Simulation summary

compound, system, experimental value, method, atomic volume [A^3/atom]
zinc blende ZnTe, +0.75% biaxial strain parallel to (111), unstrained ZnTe (F-43m): volume 28.08 Å³/atom (diffraction), DFT (LDA), 27.0